DFT results

Compound & Symmetry & System & expt. & Theory & Remark & Result \\
\hline
PtZrTiS$_{6}$ & - & two-dimensional (2D) nanosheet, +3% in-plane biaxial strain & - & GLLB-SC & - & conduction-band effective mass 1.13 m_0 \\
LiHfZr2 & Pmm2 & +1.5% uniaxial strain along [001] & - & GGA-PBE & - & density of states within about 0.2 eV of the Fermi energy 1.219 states/eV per atom; average v$_{F}$ 2.487 10⁵ m/s \\
ordered Sn$_{0.5}$Ge$_{0.5}$S$_{1.5}$Se$_{0.5}$ & P1 & - & - & LDA & without LO-TO splitting & highest phonon wavenumber at q = 0 (without LO–TO splitting) 381 cm-1 \\
CaTaO3 & I4/mcm & - & - & LDA & - & density of states within about 0.2 eV of the Fermi energy 0.269 states/eV per atom \\
ordered LaCl$_{1.5}$Br$_{1.5}$ & Pm & - & - & GW (G0W0@PBE) & doubtful & calculated band gap 7.8 eV \\
ordered Mg$_{0.5}$Zn$_{0.5}$Rh$_{2}$O$_{4}$ & F$\bar{4}$3m & - & - & MACE-MPA-0 (machine-learned potential) & - & ΔE$_{f}$ -1.2 eV/atom \\
Pb$_{2}$SnTiO$_{6}$ & R3m & +2% isotropic strain within the (0001) plane & - & GGA-PBE & - & ε$_{zz}$ (z normal to the (0001) plane) -1.151 % \\
B2 CaTl & - & - & volume = 28.47 Å³/atom (diffraction) & LDA & - & volume per atom 26 Å³/atom \\